{"formula": "Rb₂InBiI₆", "sg": "R3", "xc": "HSE06", "calculated E_g (direct) [eV]": 1.643, "directionally averaged hole effective mass (harmonic mean) [m_0]": 0.191, "Voigt–Reuss–Hill shear modulus [GPa]": 4.05, "Young's modulus (Voigt–Reuss–Hill average) [GPa]": 10.81, "elastic modulus C11 [GPa]": 17.59, "elastic modulus C12 [GPa]": 9.83}
{"formula": "Nb5Pt3", "sg": "Cmmm", "xc": "HSE06", "V/N [Å³/atom]": 16.6}
{"formula": "Rb₂RuBr₆", "sg": "Fm3̄m", "xc": "r²SCAN", "remark": "doubtful: the run may have ended in a false, metastable or unconverged electronic or spin state", "N(E) within ~0.2 eV of E_F [states/eV per atom]": 0.671}
{"formula": "MnCd₃Te₄", "sg": "P4̄3m", "xc": "PET-OMat-S (machine-learned potential)", "remark": "not the ground state", "bulk modulus [GPa]": 37}
{"formula": "chalcopyrite zinc silicon diarsenide", "case": "under an applied pressure of 2 GPa", "xc": "optB88-vdW", "calculated E_gap [eV]": 0.97, "experiment": "ZnSiAs2 (I-42d) at ambient pressure: band gap = 1.7 eV"}
{"formula": "Mg2RhAu4", "sg": "I4/mmm", "xc": "PET-OMat-S (machine-learned potential)", "bulk modulus [GPa]": 105}
{"formula": "Ti2Pd2GeSi", "sg": "R3m", "case": "+2.4% biaxial strain in the (0001) plane", "xc": "PBEsol", "ΔE vs. the undeformed cell [meV/atom]": 16.43, "mean in-plane stress σ_∥ (positive = tensile) [GPa]": 6.389}
{"formula": "Ni3In2Se2", "sg": "R-3m", "case": "-1.5% biaxial strain in the (11-20) plane", "xc": "PET-OMAD-S (machine-learned potential)", "remark": "without LO-TO splitting", "highest-frequency Γ mode without LO–TO splitting [1/cm]": 340}
{"formula": "NbVMo₄", "sg": "Cmmm", "xc": "PBEsol", "remark": "without LO-TO splitting", "highest-frequency Γ mode without LO–TO splitting [1/cm]": 273}
{"formula": "Mg₆InSn", "sg": "P4/mmm", "xc": "rMS-RPBEl", "ΔE_f [eV per atom]": -0.13}
{"formula": "Cs₄RbCuO₂Se", "sg": "P4/mmm", "xc": "LDA", "remark": "doubtful", "average electronic part of the relative permittivity": 3.708, "mean long-wavelength refractive index": 1.926}
{"formula": "YInN2", "sg": "Pmn21", "xc": "PET-MAD-S 1.6 (machine-learned potential)", "ΔE_f [eV per atom]": -0.89}
{"formula": "ordered Sc₀.₅In₀.₂₅Al₀.₂₅N", "sg": "Pm", "case": "uniaxially strained by -1% along [010]", "xc": "PBEsol", "ΔE vs. the undeformed cell [meV/atom]": 0.608, "σ (uniaxial, tension positive) [GPa]": -1.481}
{"formula": "ordered Cd₀.₅Zn₀.₅Se₀.₅Te₀.₅", "sg": "R3m", "case": "+0.8% (101̄0) biaxial strain", "xc": "HSE06", "calculated E_g (direct) [eV]": 1.528}
{"formula": "Sr₂MnO₃", "sg": "Immm", "case": "uniaxially strained by +1% along [010]", "xc": "MS1", "net magnetization [μB/atom]": 0.55}
{"formula": "GdSeF", "sg": "P4/nmm", "case": "on the lattice of GdSF", "xc": "r²SCAN", "net magnetization [μB/atom]": 2.33}
{"formula": "TlBiS₂ (thallium bismuth disulfide)", "sg": "R3m", "xc": "vdW-DF2", "calculated E_g (direct) [eV]": 0.790, "experiment": "TlBiS2 (R-3m): band gap = 0.4 eV"}
{"formula": "Au₂Cu", "sg": "I4/mcm", "xc": "PBEsol", "V/N [Å³/atom]": 15.4}
{"formula": "Pb4SSe2Te", "sg": "P2/m", "case": "+1.6% biaxial strain in the (001) plane", "xc": "PBEsol", "remark": "without LO-TO splitting", "highest-frequency Γ mode without LO–TO splitting [1/cm]": 161}
{"formula": "ScRuNiIn", "sg": "F4̄3m", "xc": "LDA", "V/N [Å³/atom]": 15.1}
{"formula": "ordered Si₀.₅Sn₀.₅", "sg": "Fmmm", "case": "(010) in-plane biaxial strain of +1.6%, no out-of-plane cell relaxation", "xc": "HSE06", "calculated E_gap [eV]": 0.00}
{"formula": "Cs₂Ga₂As₂O", "sg": "C2/m", "case": "[100]–[010] shear strain: +4.5%", "xc": "HSE06", "calculated E_g (direct) [eV]": 1.730, "ΔE vs. the undeformed cell [meV/atom]": 3.982, "τ [GPa]": 1.049}
{"formula": "ordered GeS₁.₅Te₀.₅", "sg": "P3m1", "xc": "r²SCAN+rVV10+SOC", "calculated E_gap [eV]": 0.00}
{"formula": "HfZrZn2", "sg": "Fm-3m", "xc": "SOGGA", "V/N [Å³/atom]": 17.4}